Relaxed structures from a DFT study of cubic BN (F-43m) with Si on 6.25% of the N sites (5.3×10²¹ cm⁻³); periodic array of neutral dopants, at the undoped r2SCAN lattice

They can include metastable forms, forms that only their symmetry keeps from distorting, and reference structures, such as a clean host or a free molecule. Many lattices were held, and may come from another functional.

A doped cell (B16SiN15, net moment 1 μB), relaxed in r2SCAN on the undoped crystal's lattice:
{"group": "I-43m", "cell": {"a": 7.219}, "sites": [["B", "8c", 0.1443, 0.1443, 0.8557], ["B", "24g", 0.1227, 0.1227, 0.3764], ["N", "6b", 0, 0, 0.5], ["N", "24g", 0.0008, 0.2555, 0.7445], ["Si", "2a", 0, 0, 0]]}
